| crystal | space group | functional | remark | result | expt. |
|---|---|---|---|---|---|
| NaYTeSe | P3m1 | r2SCAN+rVV10 | - | calculated minimum direct band gap 2.43 eV | - |
| orthorhombic V5OF8 | Immm, no. 71 | r2SCAN+U | - | crystallographic density Dx 4.00 g cm⁻³; E_hull (compound itself excluded from the hull) 59 meV/atom | - |
| Mn7Rh3 | I41md | DFT-r2SCAN | - | volume 14.0 A^3/atom | - |
| Li3CdNb2O4 | R-3m | DFT-r2SCAN | - | magnetization M 0.00 μ_B/atom | - |
| CuV2S4 | I41/amd | a test of r2SCAN's magnetic order (no splitting calculated) | - | HSE06-calculated average altermagnetic (AM) splitting of opposite-spin bands 0.000 eV | - |
| hexagonal LiAlSn | P6_3mc, no. 186 | DFT-PBE | - | volume 21.7 A^3/atom | - |
| cubic K3OI | Pm-3m, no. 221 | r2SCAN+rVV10 | - | crystallographic density Dx 2.99 g cm⁻³; E_hull (compound itself excluded from the hull) -4 meV/atom; cohesive energy per atom 2.85 eV/atom | - |
| Li2BaTe2 | Pnma | r2SCAN+rVV10 | - | magnetization M 0.00 μ_B/atom | - |
| HoCu2Si2 | I4/mmm | DFT-r2SCAN | 4f moments left out | magnetization M 0.00 μ_B/atom | - |
| tetragonal Sc4UN5 | I4/mmm, no. 139 | DFT-r2SCAN | - | volume 12.1 A^3/atom | - |
| tetragonal CeRuRh2B | P4/mmm, no. 123 | DFT-r2SCAN | - | crystallographic density Dx 10.28 g cm⁻³; E_hull (compound itself excluded from the hull) 15 meV/atom; cohesive energy per atom 6.13 eV/atom; density of states at the Fermi level 0.64 per eV per atom | - |
| BeWCl5 | C2/m | r2SCAN+U+rVV10 | - | enthalpy of formation -1.28 eV/atom | - |
| cubic CuRh2O4 | Fd-3m, no. 227 | DFT-PBE | - | volume 11.3 A^3/atom | CuRh2O4 (I41/amd): volume 10.76 Å³/atom (295 K, diffraction) |
| Fe4Br2Cl13 | P1 | r2SCAN+rVV10 | - | magnetization M 0.00 μ_B/atom | - |
| trigonal CsPbBiF6 | P3m1, no. 156 | DFT-r2SCAN | - | enthalpy of formation -2.65 eV/atom | - |
| Ba4FeO5 | P4/nmm | r2SCAN+U | - | enthalpy of formation -2.56 eV/atom | - |
| NaCl-type samarium bismuthide | - | r2SCAN+rVV10 | 4f moments left out | magnetization M 0.00 μ_B/atom | - |
| monoclinic lithium iron silicate (Li2FeSiO4) | P2_1, no. 4 | r2SCAN+U | - | largest atomic magnetic moment 3.30 Bohr magnetons; μ0M 0.00 T; energy by which FM order is favored over the best competing order -10 meV per magnetic atom | - |
| orthorhombic CoCr2O7 | Cmcm, no. 63 | r2SCAN+U | - | crystallographic density Dx 2.80 g cm⁻³; E_hull (compound itself excluded from the hull) 14 meV/atom | - |
| hexagonal NaTaO2 | P-6m2, no. 187 | DFT-HSE06 | - | magnetization M 0.00 μ_B/atom | - |
| tetragonal Cs2Hg2MnS4 | I-4, no. 82 | DFT-PBE | - | largest atomic magnetic moment 4.00 Bohr magnetons; μ0M 0.00 T; energy by which FM order is favored over the best competing order -18 meV per magnetic atom | - |
| orthorhombic Mn3Co5NiGe3 | Imm2, no. 44 | DFT-r2SCAN | - | crystallographic density Dx 8.74 g cm⁻³; E_hull (compound itself excluded from the hull) -16 meV/atom; cohesive energy per atom 4.43 eV/atom; density of states at the Fermi level 0.23 per eV per atom | - |
| tetragonal SrPd2As2 | I4/mmm, no. 139 | anisotropic Eliashberg theory in PBEsol | - | Tc obtained by solving the anisotropic Eliashberg equations 2.0 K | superconducting temperature 0.92 K (ThCr2Si2 type, collapsed tetragonal) |
| Br2O3 | P1 | r2SCAN+rVV10 | - | crystallographic density Dx 3.38 g cm⁻³; E_hull (compound itself excluded from the hull) 335 meV/atom; cohesive energy per atom 2.00 eV/atom | - |